DFT results

Q: What does r2SCAN with independent particles and r2SCANh's gap, where absorption reaches 1 per μm give for Li$_6$Mg$_6$GaAlP$_8$ (space group F$\bar{4}$3m) (gap: own, wavelength: 1030, thickness: 500)?
A: The photon energy at which the absorption coefficient reaches 1 μm⁻¹ is 2.66 eV.

Task: estimate the DFT-r2SCAN result for rock-salt scandium arsenide(100) surface.
Answer: surface energy 0.7 J/m2

Q: What does DFT-r2SCAN give for LiCu5Al6Te12 (space group P2221)?
A: The density ρ is 5.03 g/cm^3, the formation energy with respect to competing phases is 3 meV atom⁻¹ and the energy of cohesion is 3.40 eV atom⁻¹.

Task: estimate the the learned potential PET-MAD, at its own relaxed structure and not DFT's result for Ir2B (space group Pnma).
Answer: equilibrium volume predicted by a machine-learned interatomic potential 12.56 Å³ per atom, ML-potential energy of formation for structures optimised with the same potential -0.093 eV atom⁻¹ and machine-learned force field energy above the hull of competing phases at MLFF-optimised geometries 144 meV atom⁻¹

Task: estimate the r2SCAN+DMFT at 600 K, paramagnetic result for Ba$_3$Fe$_2$O$_8$ (space group C2/m) (double counting: following, bands: r2scan, kelvin: 600).
Answer: E$_g$ (DMFT, paramagnetic) 0.0 eV and instantaneous on-site magnetic moment m$_{inst}$ (DMFT) 1.68 Bohr magnetons

Q: What does r2SCAN+rVV10 give for PdScAlTe$_5$ (space group P$\bar{3}$m1)?
A: The ΔH$_f$ is -0.7 eV atom⁻¹.

Q: What does DFT-r2SCAN give for c-zirconium(IV) nitride(321) surface (space group I$\bar{4}$3d)?
A: The surface energy is 2.0 J/m2.

Q: What does DFT (r2SCAN) give for Ag$_2$ReCl$_6$ (silver hexachlororhenate) (space group P$\bar{3}$1m) (start: r²SCAN)?
A: The r²SCAN bandgap before the G₀W₀ correction is 1.46 eV.

Task: estimate the DFT-HSE06 result for Na8CaIn6TiS16 (space group P2/m).
Answer: magnetic moment per atom 0.0 μB per atom

Task: estimate the DFT-r2SCAN result for BaAg$_2$O$_2$ (space group I4$_1$/amd).
Answer: G-modulus 21 GPa and tensile modulus 57 GPa

Task: estimate the DFT-r2SCAN result for Th$_4$FeCoC$_4$H$_2$ (space group Pmmm).
Answer: density ρ 10.11 g/cm^3, formation energy with respect to competing phases 79 meV atom⁻¹, energy of cohesion 6.08 eV atom⁻¹ and density of states at the Fermi energy 0.27 per eV per atom

Task: estimate the DFT-r2SCAN result for MnBe4Al (space group P63mc).
Answer: bulk modulus B 121 GPa

Task: estimate the DFT-r2SCAN result for Re$_4$FeAlB$_2$ (space group P$\bar{6}$m2).
Answer: G-modulus 84 GPa and tensile modulus 226 GPa

Task: estimate the DFT-r2SCAN result for Mg$_3$Ga$_2$O$_4$ (space group P$\bar{3}$m1).
Answer: density ρ 4.38 g/cm^3, formation energy with respect to competing phases 177 meV atom⁻¹, energy of cohesion 4.67 eV atom⁻¹ and density of states at the Fermi energy 0.12 per eV per atom

Q: What does r2SCAN+rVV10 give for Sc2SnSiSe6 (space group P63/mcm)?
A: The ΔH$_f$ is -1.1 eV atom⁻¹.

Task: estimate the DFT-r2SCAN result for ceria (CeO$_2$).
Answer: volume 13 Å³ per atom
Experimentally, CeO2 (Fm-3m) has a volume of 13.18 Å³/atom (298 K, diffraction).

Task: estimate the r2SCAN+rVV10 result for Na$_2$HgSn (space group P6$_3$/mmc).
Answer: theoretical E$_{gap}$ 0.0 eV

Q: What does PBEsol+DMFT at 600 K with a fixed double counting, paramagnetic give for CrSi (chromium monosilicide) (space group P2$_1$3) (double counting: fixed, bands: pbesol, kelvin: 600)?
A: The E$_g$ (DMFT, paramagnetic) is 0.0 eV, the DMFT mass enhancement is 1.80, the DMFT Sommerfeld coefficient C$_{el}$/T per formula unit is 11.5 mJ/(mol K²), the max. long-lived local moment m$_z$ (DMFT, PM phase) is 0.80 Bohr magnetons and the largest instantaneous local magnetic moment along one axis from DMFT is 2.11 Bohr magnetons.
Experimentally, CrSi (P213) has a band gap of 0 eV (metallic, no gap).

Task: estimate the rev-vdW-DF2 result for Zr$_2$NI$_2$ (space group P$\bar{3}$m1).
Answer: density ρ 6.71 g/cm^3, formation energy with respect to competing phases 110 meV atom⁻¹ and density of states at the Fermi energy 0.35 per eV per atom

Q: What does r2SCAN+rVV10 give for MnSb2Se5 (space group P63/mmc)?
A: The largest local moment is 4.04 Bohr magnetons, the magnetization is 0.00 T, the abs(P(E$_F$)) is 0.00 % and the energetic preference for ferromagnetism over the lowest-lying alternative ordering is -258 meV per magnetic atom.

Task: estimate the r2SCAN+U result for CuCoB₂O₅ (space group P2₁/c).
Answer: volume 10 Å³ per atom

Q: What does DFT-r2SCAN give for Co$_{15}$P$_{49}$ (space group R$\bar{3}$)?
A: The ΔH$_f$ is -0.5 eV atom⁻¹.

Task: estimate the DFT-r2SCAN result for Cu$_2$TiO$_4$ (space group P1) (remark: the magnetic order is undecided).
Answer: largest local moment 0.61 Bohr magnetons, magnetization 0.00 T and energetic preference for ferromagnetism over the lowest-lying alternative ordering -57 meV per magnetic atom

Task: estimate the DFT-r2SCAN result for TbY7H16 (space group Fm-3m).
Answer: volume 12 Å³ per atom

Task: estimate the DFT-r2SCAN result for the (0001) facet of LiBC (lithium borocarbide) (space group P$\bar{6}$m2).
Answer: surface energy 1.2 J/m2

Task: estimate the DFT-r2SCAN result for SrO$_2$ (strontium peroxide) (space group Pa$\bar{3}$).
Answer: magnetic moment per atom 0.0 μB per atom

Q: What does DFT-r2SCAN give for Ni$_4$Si$_3$ (space group Pmc2$_1$)?
A: The density ρ is 6.64 g/cm^3, the formation energy with respect to competing phases is 17 meV atom⁻¹, the energy of cohesion is 5.14 eV atom⁻¹ and the density of states at the Fermi energy is 0.33 per eV per atom.

Task: estimate the DFT-PBEsol result for FrK$_2$As (space group Fm$\bar{3}$m).
Answer: volume 36 Å³ per atom

Q: What does DFT-r2SCAN give for Mn$_2$SiO$_5$ (space group C2/c)?
A: The ΔH$_f$ is -2.4 eV atom⁻¹.

Q: What does r2SCAN+DMFT at 600 K with a fixed double counting, paramagnetic give for Co$_{15}$Ni$_2$Pd (space group P$\bar{6}$2m) (double counting: fixed, bands: r2scan, kelvin: 600)?
A: The E$_g$ (DMFT, paramagnetic) is 0.0 eV, the max. long-lived local moment m$_z$ (DMFT, PM phase) is 0.70 Bohr magnetons and the largest instantaneous local magnetic moment along one axis from DMFT is 1.59 Bohr magnetons.

Task: estimate the PBEsol with the coupling to phonons result for Ti4CN3 (space group Pm-3m).
Answer: Sommerfeld coefficient 10.20 mJ/(mol K²)

Task: estimate the r2SCAN+U result for NbMoO$_4$ (space group Cmmm).
Answer: density ρ 5.85 g/cm^3 and formation energy with respect to competing phases 15 meV atom⁻¹